Relaxed structures from a DFT study of O on S's site in ZnS (F-43m)

They can include metastable forms and reference structures, such as a clean host or a free molecule. Learned potentials proposed many of the starting structures, and made any amorphous part.

A periodic cell (OS26Zn27, charge -2), relaxed in DD-RSH-CAM:
54
Lattice="-8.0852 0 8.0852 0 8.0852 8.0852 -8.0852 8.0852 0" pbc="T T T"
Zn -5.377 2.703 2.69
Zn -8.086 5.419 2.691
Zn -10.744 8.078 2.693
S -4.031 4.042 4.038
S -6.715 6.755 4.012
S -9.4 9.441 4.007
Zn -8.087 8.079 5.35
Zn -8.075 2.693 5.418
Zn -5.415 5.387 5.381
Zn -13.459 8.078 5.411
Zn -10.771 10.739 5.38
S -9.418 6.719 6.734
S -4.03 6.728 6.725
S -6.734 9.425 6.727
S -9.43 12.129 6.723
S -6.699 3.997 6.759
S -12.146 9.445 6.752
Zn -10.733 2.692 8.076
Zn -8.075 5.339 8.076
Zn -13.461 5.421 8.066
Zn -10.804 8.079 8.063
Zn -5.38 8.079 8.072
Zn -8.086 10.789 8.069
Zn -10.772 13.471 8.113
Zn -15.946 8.273 8.296
Zn -13.665 10.544 8.282
S -6.73 6.725 9.422
S -12.14 6.755 9.439
O -14.808 9.414 9.425
S -9.428 9.423 9.419
S -4.033 9.425 9.426
S -12.153 12.084 9.395
S -6.729 12.129 9.421
S -9.403 14.842 9.407
S -9.392 3.999 9.452
Zn -13.679 8.273 10.556
Zn -15.958 10.542 10.568
Zn -10.772 5.386 10.737
Zn -8.08 8.08 10.772
Zn -10.81 10.78 10.767
Zn -13.47 13.426 10.768
S -9.428 6.73 12.121
S -12.143 9.403 12.093
S -6.725 9.424 12.121
S -14.843 12.084 12.085
S -9.425 12.111 12.12
S -12.126 14.805 12.113
Zn -13.47 10.779 13.427
Zn -10.772 8.107 13.465
Zn -16.128 13.471 13.464
Zn -10.774 13.469 13.465
S -9.397 9.401 14.839
S -12.119 12.11 14.813
S -14.834 14.843 14.835
